DFT results

According to DFT-PBEsol, tetragonal Ge1 Mo1 Si1 (space group I4mm, no. 107) (-1.5% biaxial strain in the (001) plane) has a density of states within about 0.2 eV of the Fermi energy of 0.146 states/eV per atom, a strain energy of 9.358 meV/atom and an average of the two in-plane principal stresses (tension taken as positive) of -7.146 GPa.
At the revPBE level, Fe3Co2Ni (space group P4/mmm) shows a density of states within about 0.2 eV of the Fermi energy of 1.006 states/eV per atom, a spin polarization around the Fermi energy of -71.21 % and a maximum local spin moment of 2.806 Bohr magnetons.
At the DFT-r2SCAN level, monoclinic Mo2 N5 Ti2 Zr1 (space group C2/m, no. 12) shows a density of states within about 0.2 eV of the Fermi energy of 0.432 states/eV per atom.
According to DFT-PBE, trigonal Sn1 Ta1 (space group P-3m1, no. 164) (remark: doubtful) has a density of states within about 0.2 eV of the Fermi energy of 0.650 states/eV per atom.
According to DFT-PBE, hexagonal As1 Mn1 (space group P63/mmc, no. 194) (started as P63/mmc) has a density of states within about 0.2 eV of the Fermi energy of 0.707 states/eV per atom, a ⟨vF⟩ of 3.357 10⁵ m/s, a spin polarization around the Fermi energy of -15.91 % and a maximum local spin moment of 2.458 Bohr magnetons. Measurements on As1 Mn1 (P63/mmc) find an ordered moment of 3.3 μB (for Mn, 4 K, neutron diffraction).
At the DFT-PBEsol level, MnVCS (space group P3m1) (+2.4% biaxial strain in the (0001) plane) shows a density of states within about 0.2 eV of the Fermi energy of 0.680 states/eV per atom, a spin polarization around the Fermi energy of -12.03 %, a maximum local spin moment of 2.147 Bohr magnetons and an average of the two in-plane principal stresses (tension taken as positive) of 7.840 GPa.
At the DFT (LDA) level, tetragonal C2 Co3 Mg2 Ni3 (space group P-4m2, no. 115) shows a density of states within about 0.2 eV of the Fermi energy of 0.609 states/eV per atom.
At the LAK level, monoclinic Co2 Ge1 Ir2 Si3 (space group Pm, no. 6) shows a density of states within about 0.2 eV of the Fermi energy of 0.174 states/eV per atom.
At the DFT-PBE level, orthorhombic C3 Hf1 Ta1 W1 (space group Imm2, no. 44) (on the lattice of TaNbWC3) shows a density of states within about 0.2 eV of the Fermi energy of 0.329 states/eV per atom, an intraband plasma frequency ωp (isotropic average) of 6.439 eV and an orientationally averaged ρλ figure of merit of 8.923 10⁻¹⁶ Ω m².
According to DFT-PBE, cubic Co3 Fe5 (space group Im-3m, no. 229) has a density of states within about 0.2 eV of the Fermi energy of 0.396 states/eV per atom, a spin polarization around the Fermi energy of -16.80 % and a maximum local spin moment of 2.734 Bohr magnetons.
At the DFT (LDA) level, ZrNbNi2 (space group Pm) shows a density of states within about 0.2 eV of the Fermi energy of 1.097 states/eV per atom and a ⟨vF⟩ of 1.898 10⁵ m/s.
At the DFT-PBEsol level, fcc Ti shows a density of states within about 0.2 eV of the Fermi energy of 1.648 states/eV per atom, a ⟨vF⟩ of 3.567 10⁵ m/s, a polycrystalline shear modulus in the Voigt-Reuss-Hill approximation of 37.25 GPa, an E_Hill of 100.8 GPa, a C11 of 140.1 GPa and a C12 of 101.6 GPa. Measurements on Ti (P63/mmc) find a shear modulus of 46 GPa (ultrasonic pulse-echo) and a Young's modulus of 110 GPa (approximate).
According to DFT (LDA), orthorhombic Co1 Cu2 Ni1 (space group Pmm2, no. 25) has a density of states within about 0.2 eV of the Fermi energy of 1.101 states/eV per atom, a ⟨vF⟩ of 2.401 10⁵ m/s, a spin polarization around the Fermi energy of -64.19 % and a maximum local spin moment of 1.640 Bohr magnetons.
At the DFT (LDA) level, MnFeCo (space group P3m1) (+2.4% uniaxial strain along [11-20]) shows a density of states within about 0.2 eV of the Fermi energy of 1.485 states/eV per atom, a ⟨vF⟩ of 2.795 10⁵ m/s and a maximum local spin moment of 0.000 Bohr magnetons.
According to optB88-vdW, hexagonal Re1 S1 Te1 (space group P63mc, no. 186) has a density of states within about 0.2 eV of the Fermi energy of 0.784 states/eV per atom.
At the DFT-PBE level, tetragonal Ge2 Ni1 Pd2 Ru1 (space group P-4m2, no. 115) shows a density of states within about 0.2 eV of the Fermi energy of 0.755 states/eV per atom.
According to DFT-PBE, cubic Co1 Cr2 Pb1 (space group Fm-3m, no. 225) (remark: doubtful) has a density of states within about 0.2 eV of the Fermi energy of 0.826 states/eV per atom and a spin polarization around the Fermi energy of 6.28 %.
At the MS2 level, rhombohedral B1 P2 Sb1 (space group R3m, no. 160) shows a density of states within about 0.2 eV of the Fermi energy of 0.268 states/eV per atom and a ⟨vF⟩ of 5.581 10⁵ m/s.
At the DFT (LDA) level, Heusler MnFe2Si (-2% uniaxial strain along [111]) shows a density of states within about 0.2 eV of the Fermi energy of 0.969 states/eV per atom, a ⟨vF⟩ of 1.382 10⁵ m/s, a spin polarization around the Fermi energy of 97.84 % and a maximum local spin moment of 2.710 Bohr magnetons.
According to vdW-DF-C09, trigonal N1 V2 (space group P-31m, no. 162) (on the lattice of Ta2N) has a density of states within about 0.2 eV of the Fermi energy of 0.902 states/eV per atom.
According to DFT-r2SCAN, orthorhombic Pt1 Sn4 (space group Ccce, no. 68) (+3% uniaxial strain along [001]) has a density of states within about 0.2 eV of the Fermi energy of 0.280 states/eV per atom.
According to DFT-PBEsol, WTiO4 (space group Cmmm) (+1% biaxial strain in the (010) plane) has a density of states within about 0.2 eV of the Fermi energy of 0.612 states/eV per atom, a strain energy of 3.935 meV/atom and an average of the two in-plane principal stresses (tension taken as positive) of 6.093 GPa.
At the PBE+D3(BJ) level, hexagonal Nb1 Sb1 Te4 (space group P-6m2, no. 187) (-1.2% uniaxial strain along [1-100]) shows a density of states within about 0.2 eV of the Fermi energy of 0.875 states/eV per atom, a strain energy of 0.326 meV/atom and a σ_uniaxial (tensile > 0) of -0.363 GPa.
According to LAK, hexagonal Ni1 P1 Pd1 (space group P-62m, no. 189) has a density of states within about 0.2 eV of the Fermi energy of 0.587 states/eV per atom.
According to DFT-PBEsol, tetragonal Pb2 Pd1 (space group I4/mcm, no. 140) (-3% uniaxial strain along [001]) has a density of states within about 0.2 eV of the Fermi energy of 0.508 states/eV per atom.
According to GFN1-xTB (tight binding), rhombohedral C3 Si2 (space group R-3m, no. 166) has a density of states within about 0.2 eV of the Fermi energy of 0.203 states/eV per atom.
According to DFT-PBE, Pt3Fe (space group Cmmm) (+4.5% biaxial strain in the (001) plane) has a density of states within about 0.2 eV of the Fermi energy of 1.028 states/eV per atom, a spin polarization around the Fermi energy of -35.88 % and a maximum local spin moment of 3.230 Bohr magnetons. Measurements on unstrained Pt3Fe (Pm-3m) find an ordered moment of 3.3 μB (for Fe, neutron diffraction).
At the DFT-PBE level, B2 RhAl (space group Pm-3m) shows a density of states within about 0.2 eV of the Fermi energy of 0.278 states/eV per atom, a ⟨vF⟩ of 5.491 10⁵ m/s, a polycrystalline shear modulus in the Voigt-Reuss-Hill approximation of 92.75 GPa, an E_Hill of 240.1 GPa, a C11 of 290.5 GPa and a C12 of 146.3 GPa.
At the DFT-r2SCAN level, As3Se2S (space group P-3m1) (at 5 GPa) shows a density of states within about 0.2 eV of the Fermi energy of 0.457 states/eV per atom.
At the PBE+D3(BJ) level, hcp Cu shows a density of states within about 0.2 eV of the Fermi energy of 0.327 states/eV per atom and a ⟨vF⟩ of 9.584 10⁵ m/s.
According to DFT-PBE, tetragonal As2 O1 Te2 (space group P4/nmm, no. 129) (remark: doubtful) has a density of states within about 0.2 eV of the Fermi energy of 0.151 states/eV per atom.
At the PBE+SOC level, CdI2-type TiTe2 shows a density of states within about 0.2 eV of the Fermi energy of 0.493 states/eV per atom and a ⟨vF⟩ of 4.309 10⁵ m/s.